Task: estimate the DFT (PBEsol) result for NiVO<sub>4</sub> (C2/m) (remark: doubtful).
Answer: volume 10.7 Å³ per atom

Task: estimate the DFT (PBEsol) result for VAl<sub>2</sub>Fe (I4/mmm).
Answer: volume 13.3 Å³ per atom

Task: estimate the r2SCAN meta-GGA result for Co<sub>2</sub>PtAl<sub>4</sub> (R-3m) (50% unlike-species pairs, R-3m ordering).
Answer: volume 13.6 Å³ per atom

Q: What does DFT (PBEsol) give for NiAl2 (C2/m)?
A: The volume is 13.4 Å³ per atom.

Q: What does r2SCAN+rVV10 give for TaMoCo5Rh (P4/mmm)?
A: The volume is 11.8 Å³ per atom.

Q: What does GAM give for TaW5Ti (Fmm2)?
A: The volume is 16.2 Å³ per atom.

Task: estimate the GFN1-xTB (tight binding) result for Ti<sub>3</sub>NiS<sub>6</sub> (R-3) (remark: doubtful: it relaxed to a cell whose proportions differ from the given one's by over 8%).
Answer: volume 17.1 Å³ per atom
In the lab, Ti3NiS6 (R-3) shows a volume of 16.95 Å³/atom (diffraction).

Task: estimate the PET-OMat-S (machine-learned potential) result for FeRh<sub>2</sub>Se<sub>4</sub> (P-1).
Answer: volume 18.8 Å³ per atom